DFT results

HSE06 run on rhombohedral HfSeH2 (R3m), neutral hafnium vacancy (V_Hf), 32-atom cell (remark: doubtful: the moment doesn't fit the electron count, so bands are partly filled on this k-mesh) finished: calculated largest Eg near the Fermi energy = 0.866 eV, calculated HOMO-LUMO gap = 0.000 eV, net spin magnetic moment per cell = 1 Bohr magnetons, maximum local spin moment = 0.287 Bohr magnetons
HSE06 run on orthorhombic Cd8SSe2Te5 (Pmm2), iodine substituting for tellurium (I_Te) (site 1 of 3), 1 in 10 finished: calculated largest Eg near the Fermi energy = 1.122 eV, calculated HOMO-LUMO gap = 0.000 eV
HSE06 run on triclinic Cd3STe2 (P1), arsenic substituting for tellurium (As_Te) (site 1 of 4), 1 in 8 (remark: doubtful: the k-mesh, or the interpolation on it, may be too coarse) finished: calculated largest Eg near the Fermi energy = 0.829 eV
M05-2X run on monoclinic wolframite scandium orthoniobate, lithium substituting for niobium (Li_Nb), 1 in 4 finished: calculated largest Eg near the Fermi energy = 5.470 eV, calculated HOMO-LUMO gap = 5.470 eV, net spin magnetic moment per cell = 4 Bohr magnetons, maximum local spin moment = 0.731 Bohr magnetons; vs expt.: undoped ScNbO4 (monoclinic wolframite-type, P2/c): band gap 4.8 eV (powder, UV-vis diffuse reflectance)
HSE06 run on monoclinic GaAl4PSb4 (Cm) finished: calculated largest Eg near the Fermi energy = 1.081 eV, calculated HOMO-LUMO gap = 1.081 eV
r2SCAN run on orthorhombic K2ZnO2 (Ibam), silver substituting for potassium (Ag_K), 1 in 12 finished: calculated largest Eg near the Fermi energy = 2.026 eV, calculated HOMO-LUMO gap = 2.026 eV
HSE06 run on tetragonal Al2GeSe (I-42d), phosphorus substituting for selenium (P_Se), 1 in 10 finished: calculated largest Eg near the Fermi energy = 1.738 eV, calculated HOMO-LUMO gap = 0.000 eV
r2SCAN run on Hf2Ti2SnS10, tellurium substituting for sulfur (Te_S) (next to 1 Sn and 2 Ti) in a sheet, 1 in 30 finished: calculated largest Eg near the Fermi energy = 0.761 eV, calculated HOMO-LUMO gap = 0.761 eV
TASK run on rock-salt yttrium(III) nitride finished: calculated largest Eg near the Fermi energy = 1.089 eV, calculated HOMO-LUMO gap = 1.089 eV; vs expt.: band gap 1.5 eV
HSE06 run on monoclinic Cs2UO2Cl4 (caesium uranyl chloride) (C2/m), neutral cesium vacancy (V_Cs), 36-atom cell finished: calculated largest Eg near the Fermi energy = 3.937 eV, calculated HOMO-LUMO gap = 0.000 eV, net spin magnetic moment per cell = 1 Bohr magnetons, maximum local spin moment = 0.100 Bohr magnetons
revPBE0 run on monoclinic RbNaAgSb (P21/m), neutral silver-on-antimony antisite defect (Ag_Sb), 32-atom cell (remark: doubtful) finished: calculated largest Eg near the Fermi energy = 0.536 eV, net spin magnetic moment per cell = 0.000 Bohr magnetons
r2SCAN run on tetragonal MnS (manganous sulfide) (I-4m2), chromium substituting for manganese (Cr_Mn), 1 in 16 (remark: doubtful: the run may have ended in a false, metastable or unconverged electronic or spin state) finished: calculated largest Eg near the Fermi energy = 1.310 eV, calculated HOMO-LUMO gap = 0.000 eV
LDA run on GaAl2BAs4 (Pmm2) finished: calculated largest Eg near the Fermi energy = 0.634 eV, calculated HOMO-LUMO gap = 0.634 eV
HISS run on wolframite-type NiMoO4 (P2/c), Sb substituting for Mo, 1 in 4 (remark: not the ground state; doubtful) finished: calculated largest Eg near the Fermi energy = 1.911 eV; vs expt.: undoped NiMoO4 (P2/c): band gap 1.7 eV (polycrystal, 295 K, optical reflectance edge)
HSE06 run on triclinic GeSi2C2Sn (P1) finished: calculated largest Eg near the Fermi energy = 0.397 eV, calculated HOMO-LUMO gap = 0.397 eV
HSE06+D3 run on LiH3O2 (C2/m), neutral H vacancy (site 2 of 2), 48-atom cell finished: calculated largest Eg near the Fermi energy = 3.698 eV, calculated HOMO-LUMO gap = 3.167 eV, net spin magnetic moment per cell = 1 Bohr magnetons